{"compound": "alpha-TeO₂", "space_group": "P4₁2₁2, no. 92", "method": "DFT-HSE06", "εs": 19, "lab value": "static permittivity = 23.4 (single crystal, 298 K)"}
{"compound": "K₃B₆O₁₀Br", "space_group": "R3m, no. 160", "method": "HSE06+D3", "calculated VBM–CBM gap [eV]": 6.7}
{"compound": "B2 CsI", "method": "r2SCAN+D4", "elastic stiffness constant C33 [GPa]": 25.1, "elastic stiffness constant C44 [GPa]": 7.3, "elastic stiffness constant C66 [GPa]": 7.3, "lab value": "C44 = 6.3 GPa (CsCl type, single crystal, 298 K)"}
{"compound": "GdAgGe", "space_group": "P-62m", "method": "revPBE", "remark": "in its own antiferromagnetic order", "net magnetization [μB per atom]": 0.0}
{"compound": "KVO₃", "space_group": "Pbcm, no. 57", "method": "DFT-r2SCAN", "atomic volume [Å^3/atom]": 16, "lab value": "volume = 15.87 Å³/atom (diffraction)"}
{"compound": "beta-NaFeO2-type ZnGeN₂", "method": "DFT-r2SCAN", "cell length a [Å]": 5.447, "cell parameter along the b axis [Å]": 6.425, "unit-cell edge length c [Å]": 5.188, "lab value": "a = 6.44, b = 5.467, c = 5.191 Å (ordered orthorhombic, wurtzite-derived, Pna21 setting, x-ray diffraction, on the paper's own axes)"}
{"compound": "CdSb", "space_group": "Pbca", "method": "MS2", "cell length a [Å]": 6.438, "cell parameter along the b axis [Å]": 8.253, "unit-cell edge length c [Å]": 8.581, "lab value": "a = 6.47 Å (300 K, on the paper's own axes)"}
{"compound": "A15 Ti₃Ir", "method": "optB86b-vdW", "net magnetization [μB per atom]": 0.0}
{"compound": "RbFeMo2O8", "space_group": "P-3m1", "method": "r2SCAN+D4", "remark": "with HSE06's ε∞", "maximum phonon frequency at Γ with the non-analytical term correction [cm-1]": 978}
{"compound": "ilmenite-type NiTiO₃", "method": "B3LYP", "remark": "without LO-TO splitting", "maximum zone-center phonon frequency (no LO-TO splitting) [cm-1]": 708, "lab value": "highest zone-centre phonon = 705 cm⁻¹ (powder, Raman spectroscopy)"}
{"compound": "Tm₂ZnS₄", "space_group": "Pnma, no. 62", "method": "BEEF-vdW", "cell length a [Å]": 13.424, "cell parameter along the b axis [Å]": 7.806, "unit-cell edge length c [Å]": 6.320, "lab value": "a = 13.308, b = 7.769, c = 6.285 Å (diffraction, on the paper's own axes)"}
{"compound": "Cs₂Ba₃(P₂O₇)₂", "space_group": "P2₁2₁2₁, no. 19", "system": "with r2SCAN cell and atomic positions", "method": "r2SCAN with spin-orbit coupling", "calculated VBM–CBM gap [eV]": 5.5}